Within PET-OMat-S (machine-learned potential), W5Cu (Cmmm) is found to have a volume of 15.7 Å³/atom.
Within r²SCAN+D3(BJ), AgInP2Se5S (P1, No. 1) is found to have a volume of 24.3 Å³/atom.
Within MACE-MPA-0+D3(BJ) (machine-learned potential), CaBiAlO4 (C2/m) is found to have a volume of 15.5 Å³/atom.
Within DFT-LDA, CsHS (P21/m, No. 11) is found to have a volume of 27.6 Å³/atom.
Within PET-MAD-S 1.6 (machine-learned potential), Na3WO3F3 (R3) is found to have a volume of 13.2 Å³/atom.
Within r2SCAN meta-GGA, MnCo2Sn3 (Cmmm, No. 65) (+1% equibiaxial strain in (100)) is found to have a volume of 18.0 Å³/atom.
rock-salt SrS (Fm-3m) (+1.6% uniaxial strain along [111]) was studied in AM05, where its volume equals 27.4 Å³/atom. As measured, unstrained SrS (Fm-3m) has a volume of 27.14 Å³/atom (diffraction).
Al4CN2O (I-42m, No. 121) was studied in r2SCAN meta-GGA, where its volume equals 10.8 Å³/atom.
Pb2CdS2Se (P-3m1, No. 164) was studied in DFT-LDA, where its volume equals 23.6 Å³/atom.
Ba3Al2Zn (P4/mmm, No. 123) was studied in AM05, where its volume equals 32.8 Å³/atom.
ordered MoSe0.5Te1.5 (Pm, No. 6) was studied in DFT-LDA, where its volume equals 23.3 Å³/atom.
Within DFT (PBEsol), CoPdSn4 (P4/mmm, No. 123) is found to have a volume of 20.6 Å³/atom.